DFT results

[r2SCAN+U] KMnPO4 (P-1): volume per atom = 15.0 Å^3/atom
[r2SCAN+U+rVV10] Cl8HgKMn2 (P-1, No. 2): volume per atom = 25.8 Å^3/atom
[r2SCAN+rVV10] skutterudite Ir2Sn3Te3: volume per atom = 25.7 Å^3/atom
[r2SCAN+rVV10] Ag2BaBi2 (P2_1/m, No. 11): volume per atom = 28.7 Å^3/atom
[r2SCAN+rVV10] C10H16Ga2 (P2_1/c, No. 14): volume per atom = 9.0 Å^3/atom
[DFT (r2SCAN)] C5Hf4Ta (I4/m, No. 87): volume per atom = 12.2 Å^3/atom
[DFT (r2SCAN)] Ba4Ag3Te (Pm): volume per atom = 37.6 Å^3/atom
[DFT (r2SCAN)] Ca8Cu2Ga (Cm, No. 8): volume per atom = 31.4 Å^3/atom
[DFT (r2SCAN)] F6LiNaPb (P-31c, No. 163): volume per atom = 13.4 Å^3/atom
[DFT (r2SCAN)] Au9Ti (C2/m, No. 12): volume per atom = 17.3 Å^3/atom
[r2SCAN+U] Cl2Cu3O4Sr2 (I4/mmm, No. 139): volume per atom = 17.2 Å^3/atom; vs experiment: volume 17.07 Å³/atom (diffraction)
[DFT (r2SCAN)] Y2Pt4Al3 (Cmce): volume per atom = 17.8 Å^3/atom
[DFT (r2SCAN)] GdO2TeY (I4mm, No. 107): volume per atom = 19.5 Å^3/atom
[DFT (r2SCAN)] Ba2CuNiZn6 (Fm-3m, No. 225): volume per atom = 21.5 Å^3/atom
[r2SCAN+U] Mo3O8Zn2 (P6_3mc, No. 186): volume per atom = 11.0 Å^3/atom; vs experiment: volume 11.03 Å³/atom (293 K, diffraction)
[DFT (r2SCAN)] Y2ScMgO (P4/mmm): volume per atom = 21.1 Å^3/atom